Simulation summary

Ti2Ru3Sn2 in R3m was studied in r²SCAN, where its volume equals 17 Å³ per atom.
Within r²SCAN, β-PrZnPO in R-3m is found to have a volume of 18 Å³ per atom.
Within r²SCAN, GaAl3Sb4 in P-43m is found to have a volume of 29 Å³ per atom.
Ag4ZrSe4 in I-42m, no. 121 was studied in HSEsol, where its volume equals 25 Å³ per atom.
SrZnB2O5 in C2, no. 5 was studied in r²SCAN, where its volume equals 12 Å³ per atom.
BaCoSiO4 in P6_3, no. 173 was studied in HSEsol, where its volume equals 15 Å³ per atom.
Within r2SCAN+rVV10, YCu3Te3 in R-3 is found to have a volume of 23 Å³ per atom.
Within HSE06, Sr4V4O11 in C2/c is found to have a volume of 12 Å³ per atom.
SmTi2Ir2 in I4/mmm, no. 139 was studied in r²SCAN, where its volume equals 19 Å³ per atom.
BaSi7P10 in P1 was studied in r²SCAN, where its volume equals 21 Å³ per atom.
PbSi3Te4 in Pm-3m, no. 221 was studied in r2SCAN+rVV10, where its volume equals 27 Å³ per atom.
Within r2SCAN+rVV10, Ba3Sb2S7 in C2/c is found to have a volume of 29 Å³ per atom.
Within r²SCAN, Mn5Ni8Sn3 in Pm-3m, no. 221 is found to have a volume of 13 Å³ per atom.
GdNi9In2 in P4/mbm, no. 127 was studied in r²SCAN, where its volume equals 13 Å³ per atom.
Y5S4 in I4/m, no. 87 was studied in PBEsol, where its volume equals 22 Å³ per atom.
SrMoO3 in C2/m, no. 12 was studied in r2SCAN+U, where its volume equals 13 Å³ per atom.
Within r²SCAN, CaCd2As2 in P-3m1, no. 164 is found to have a volume of 24 Å³ per atom. Experiment gives it a volume of 23.99 Å³/atom (diffraction).
Within PBEsol, HfAu in P4/nmm, no. 129 is found to have a volume of 19 Å³ per atom.
Within r2SCAN+rVV10, ZrSnSe4 in Imm2, no. 44 is found to have a volume of 26 Å³ per atom.
Within HSE06, LiFeGeO4 in R3, no. 146 is found to have a volume of 13 Å³ per atom.
Within HSE06, BaSrInNbO6 in F-43m is found to have a volume of 14 Å³ per atom.
TiRh4In3 in Im-3m, no. 229 was studied in r²SCAN, where its volume equals 16 Å³ per atom.
CsNbSBr4 in C2, no. 5 was studied in HSE06+D3, where its volume equals 31 Å³ per atom.
Within HSEsol, LaSc7In8Se16 in C2/m, no. 12 is found to have a volume of 25 Å³ per atom.